Computed values

AlSbO₃S in P1̄ by r2SCAN+rVV10 -> atomic volume 16.8 A^3/atom
alpha-MnSO₄ by r2SCAN+U -> largest local moment 4.25 μB, magnetisation μ0M 0.00 T, energy of the lowest non-ferromagnetic order relative to the ferromagnetic state -5 meV per magnetic atom [measured: ordered moment 4.8 μB (for Mn, 4.2 K, neutron powder diffraction)]
Zn3InN3 in P42/nmc by r²SCAN -> density 6.53 g cm⁻³, energy relative to competing phases 7 meV atom⁻¹, crystal binding energy relative to isolated atoms 3.07 eV per atom, N(EF) 0.00 per eV per atom
GdGaO₂ in P2₁ by r²SCAN (remark: the magnetic order is undecided) -> largest local moment 6.86 μB, magnetisation μ0M 0.00 T, absolute value of the spin polarization at EF 0.00 %, energy of the lowest non-ferromagnetic order relative to the ferromagnetic state -3 meV per magnetic atom
Zn3CoTe5 in P63/mmc by r2SCAN+rVV10 (remark: the magnetic order is undecided) -> magnetization M 0.16 Bohr magnetons per atom
Sc₄C₃ in I4̄3d by r²SCAN -> theoretical electronic band gap 0.58 eV
V₂O₃ in C2/c by r2SCANh -> atomic volume 10.0 A^3/atom [measured: volume 10.01 Å³/atom (diffraction)]
ThFeSi in P4/nmm by r²SCAN -> magnetization M 0.00 Bohr magnetons per atom
V₂SnC MAX phase by PBEsol -> density 7.33 g cm⁻³, energy relative to competing phases -6 meV atom⁻¹, N(EF) 0.74 per eV per atom
FrWCl₇ in P1̄ by r²SCAN -> E_f -1.28 eV per atom
BaMnTaN3 in P21/c by r²SCAN -> density 7.13 g cm⁻³, energy relative to competing phases -9 meV atom⁻¹, crystal binding energy relative to isolated atoms 5.72 eV per atom
TlPbI₃ in Cmcm by DD-r2SCANH with spin-orbit coupling -> smallest vertical gap relative to the band gap Eg, both from DD-r2SCANH 0.00 eV
Y₃RuSb₄ in P4/nmm by r2SCAN+rVV10 -> E_f -0.93 eV per atom
AgHg₂BSe₄ in I4̄ by r2SCAN+rVV10 -> atomic volume 23.7 A^3/atom
YFeScCrN₄ in C2/m by r²SCAN -> density 5.63 g cm⁻³, energy relative to competing phases 60 meV atom⁻¹, crystal binding energy relative to isolated atoms 5.67 eV per atom
YScVFe₃ (101̄2) in P6₃mc by r²SCAN -> surface energy σ 1.81 J m-2